formula  symmetry  case  experimental value  theory  volume per atom [Å^3/atom]
SrCO3  Imm2  -  SrCO3 (Pnma): volume = 12.76 Å³/atom (diffraction)  SevenNet-0 (machine-learned potential)  14
Ga1 In1 N3 Sc1  P3m1  P = 12 GPa  -  PBEsol  10
Al1 Ga2 In1 Sb4  Amm2  -  -  PBEsol+D3(BJ)  29
Sr3GeO4  Amm2  -  -  SevenNet-0 (machine-learned potential)  17
ordered In0.5Ga0.5As  P3m1  -  -  PBEsol  25
lanthanum aluminum oxide  Imma  -  LaAlO3 (Pm-3m): volume = 11.11 Å³/atom (diffraction)  PET-OMat-S (machine-learned potential)  11
Al2 Ir3 Mn3 Ta3 Tl1  Imm2  -  -  SevenNet-0 (machine-learned potential)  15
LiAlO2  Pna21  -  LiAlO2 (P41212): volume = 10.43 Å³/atom (345 K, diffraction)  AM05  10
AuCd2Ga  R3m  -  -  r2SCAN  22
TiNb2V  F-43m  -  -  r2SCAN  17
AuF2  Cmce  +1% uniaxial strain along [001]  -  HSE06+D3(BJ)  16
palladium silicide  I4/mmm  -  Pd2Si (P-62m): volume = 13.94 Å³/atom (diffraction)  r2SCAN  15